Bi2OS2 (Ibam), +3% shear strain between [100] and [001]; r2SCAN; theoretical bandgap 1.72 eV [expt.: Bi2OS2 (P4/nmm): optical gap = 0.99 eV (from a Tauc plot that assumes a direct transition, at an unstated temperature, by diffuse reflectance, on a powder)]
half-Heusler TiPtGe (F-43m), +1.5% biaxial strain in the (110) plane; HSE06; theoretical bandgap 1.47 eV
Li2O (Fm-3m), +2.4% biaxial strain in the (110) plane, other dimensions held; HSE06; theoretical bandgap 6.50 eV [expt.: unstrained Li2O (Fm-3m): optical gap = 6.6 eV (optical absorption)]
Ca4CdTe5 (I4/mmm); HSE06; theoretical bandgap 1.24 eV
sodium carbodiimide (C2/m); LDA; theoretical bandgap 3.04 eV
KO4Cl (I-42m); PBEsol; theoretical bandgap 5.76 eV [expt.: KO4Cl (Pnma): band gap = 6.0 eV (approximate value)]
Sr3PbO4 (Pm-3m); HSE06; theoretical bandgap 2.17 eV
Mg4TaVAs6 (Cm); r2SCAN; theoretical bandgap 0.53 eV
PtAuIn2 (P-3m1); PBEsol; theoretical bandgap 0.00 eV
RuNiCuGa (F-43m); vdW-DF2; theoretical bandgap 0.00 eV
ordered Mg0.25Hg0.375Zn0.375Se (P3m1); r2SCAN+D3(BJ); theoretical bandgap 0.40 eV
Li2AgAs (P6_3/mmc); vdW-DF3-opt1; theoretical bandgap 0.00 eV
Ca5VO6 (C2/m); PBEsol+SOC (remark: not the ground state); theoretical bandgap 0.52 eV
LiScI4 (P2/m); TASK; theoretical bandgap 2.43 eV
ordered MgS0.5Se0.5 (R-3m), +1% biaxial strain in the (0001) plane, other dimensions held; RS-DDH; theoretical bandgap 3.11 eV
CsZnSbCl6 (P312); HSE06; theoretical bandgap 4.23 eV
Rh5Ir (P4/mmm); LDA; theoretical bandgap 0.00 eV
HfV2S4Se2 (P-3m1); HSE06+D3(BJ) (remark: doubtful); theoretical bandgap 0.35 eV
ordered Ga0.4Al0.6As (R3m), on the lattice of Ga2Al3P5; PBEsol; theoretical bandgap 1.00 eV
In2BNAs2 (Cm); LDA; theoretical bandgap 0.00 eV
BeO (P42/mnm), -2% biaxial strain in the (110) plane; GW (G0W0@r2SCAN); theoretical bandgap 10.56 eV [expt.: unstrained BeO (wurtzite, P63mc): band gap = 10.6 eV]
monoclinic CaGe2O5; r2SCAN; theoretical bandgap 3.47 eV
Cs2Rb2K3NaS4 (Fmm2); r2SCAN+D3(BJ)-ATM; theoretical bandgap 2.74 eV
HP-Bi2O3 (P31c), -0.8% biaxial strain in the (0001) plane; GW (G0W0@r2SCAN); theoretical bandgap 2.44 eV [expt.: Bi2O3 (phase not stated): band gap = 2.8 eV (n-type)]